- 8H-zinc(II) sulfide: Stillinger-Weber (force field) V/N 19.8 Å^3/atom [experiment: volume = 19.71 Å³/atom (8-layer polytype, diffraction)]
- Ga$_{2}$PAs [R3m, #160], on the lattice of In2PAs: PBE0 calculated minimum vertical band gap 0.752 eV [experiment: GaP0.5As0.5 (alloy, F-43m): smallest direct gap = 2.04 eV (polycrystal, 1e+17 carriers per cm³, 300 K, electroreflectance)]
- In$_{2}$SeS, nanosheet, +0.5% biaxial strain in its plane: PBE+D4 calculated bandgap 1.66 eV
- TiBiFe₂O₆ [R3, rhombohedral]: r2SCAN (remark: doubtful: it includes the strain energy of another functional's geometry) ΔH$_{f}$ -1.97 eV/atom